Calculated properties

## (10-10)-oriented MoCo2 surface in P6_3/mmc, 8.0 Å film
PBEsol results
remark: doubtful
mean distance to the nearest neighbour: 2.358 Å
distance between the film's outermost nuclei: 6.862 Å
shortest distance between two atoms: 2.191 Å

## Mg2CdZnS4 in P3m1, Hg substituting for Cd (site 2 of 2), 1 in 6
optB88-vdW results
theoretical widest gap near the Fermi level: 1.471 eV
theoretical gap between filled and empty levels: 1.471 eV

## YScCu in P4/nmm, neutral antisite Y on the Sc sublattice, 24-atom cell
PBEsol results
density of states within about 0.4 eV of the Fermi level: 1.105 states/eV per atom

## (010)-oriented KNaTl2O2 surface in Cm, 3.5 Å film
HSE06 results
surface energy: 0.2 J/m2

## Bi6As2SbS11 in P1, close pair
HSE06 results
remark: doubtful: the cells may differ in a second way, such as a distortion that only some of them made, so their differences needn't come from the stated change
theoretical widest gap near the Fermi level: 0.909 eV
theoretical gap between filled and empty levels: 0.909 eV

## Zr5Sb3Se in P63/mcm, neutral Sb vacancy, 36-atom cell, from the pure elements
r2SCAN+SOC results
remark: doubtful: it includes the strain energy of another functional's geometry
defect formation energy: 3.1 eV

## (100)-oriented BaCaCdSb2 surface in Cmc2_1, 7.1 Å film
r2SCAN+D3(BJ)-ATM results
remark: doubtful: it includes the strain energy of another functional's geometry
surface energy: 0.8 J/m2

## Ni5Cu in P4/mmm, (101) surface, 9.6 Å film
MEAM (force field) results
surface energy: 1.8 J/m2

## Mg2NiO3 in P-3m1, (11-20) surface, 4.5 Å film
r2SCAN+rVV10 results
surface energy: 2.7 J/m2

## Mn2AsSb in P-6m2, (11-20) surface, 5.6 Å film
HISS results
net moment: 2.0 μB/atom

## NbRu2Cu in P4/mmm, neutral Ru vacancy, 32-atom cell
AM05 results
density of states within about 0.4 eV of the Fermi level: 0.897 states/eV per atom

## WCr3Al2C2 in P3m1, (11-20) surface, 4.3 Å film
PBEsol+DMFT results
largest lasting moment of a d shell in the paramagnet: 1.944 μB
largest instantaneous moment of a d shell: 2.639 μB

## Ge3Si6C in Imm2, neutral Ge vacancy (site 3 of 3), 50-atom cell, from the pure elements
PBEsol results
defect formation energy: 1.8 eV

## chalcopyrite cadmium tin diphosphide, Re substituting for Cd, 1 in 10
LDA results
remark: doubtful
net spin moment of the cell: 0.004 μB
largest spin moment on one atom: 0.001 μB

## Zn3V2O8 in Cmce, Re substituting for Zn (site 2 of 2), 1 in 6
HSE06 results
remark: doubtful
theoretical widest gap near the Fermi level: 1.408 eV
theoretical gap between filled and empty levels: 1.202 eV
net spin moment of the cell: 1 μB
largest spin moment on one atom: 2.278 μB
observed: undoped Zn3V2O8 (Cmce): band gap 2.96 eV (powder, UV-vis absorption edge with integrating sphere)

## AuAg2Sn in P4/mmm, In substituting for Ag, 1 in 16
r2SCAN-L results
density of states within about 0.4 eV of the Fermi level: 0.312 states/eV per atom

## CoRhNi2Cu3 in P2_1/m
PET-OMat-S (machine-learned potential) results
volume: 12 Å³/atom

## Sc4Si3 in I-43d, neutral missing Si atom, 28-atom cell, Si-rich
PET-OMAD-S (machine-learned potential) results
defect formation energy: 2.2 eV

## AuAg4In in P-1
PBEsol results
density of states within about 0.4 eV of the Fermi level: 0.290 states/eV per atom

## Cs3RbBi4H4 in P1
PBEsol+D3(BJ) results
remark: doubtful: the gap is so narrow that the bands may be crossed or inverted
theoretical band gap: 0.1 eV

## (100)-oriented CoNi3 surface in Imm2, 4.9 Å film
HSE06 results
remark: doubtful: the run may have ended in a false, metastable or unconverged electronic or spin state
net moment: 1.1 μB/atom

## La2AuAl7 in C222, Zn substituting for Al (site 5 of 5), 1 in 21
r²SCAN results
density of states within about 0.4 eV of the Fermi level: 0.274 states/eV per atom

## (101)-oriented NbPt3Al2 surface in P4/mmm, 10.9 Å film
r²SCAN results
surface energy: 1.9 J/m2

## Zn6Se5Te in Cm, neutral missing Zn atom (site 5 of 6), 36-atom cell, from the pure elements
r2SCAN+D4+SOC results
remark: doubtful: it includes the strain energy of another functional's geometry
defect formation energy: 3.3 eV

## Rb4ZnCdPbSn in Cm
LDA results
remark: doubtful: it includes the strain energy of another functional's geometry
energy of formation: -0.2 eV/atom

## TaRe3S4Te4 in R3m, P substituting for Te (next to 3 Re), 1 in 16
HSE06 results
density of states within about 0.4 eV of the Fermi level: 0.264 states/eV per atom

## LiBaP in P6_3/mmc
HSEsol results
theoretical band gap: 1.6 eV

## CuClI in P-1
PBEsol results
energy of formation: -0.4 eV/atom

## chalcopyrite CuBSe2 in I-42d
PBE0 results
theoretical widest gap near the Fermi level: 3.068 eV
theoretical gap between filled and empty levels: 3.068 eV

## Ca4AgAu3Pb8 in I-42m
r2SCAN+SOC results
remark: doubtful: it includes the strain energy of another functional's geometry
energy of formation: -0.4 eV/atom

## (100)-oriented Sc3Pd7 surface in C2/m, 21.1 Å film
HSE12s results
theoretical band gap: 0.0 eV

## (110)-oriented Ti2VSn surface in P4/mmm, 4.7 Å film
r²SCAN results
theoretical band gap: 0.0 eV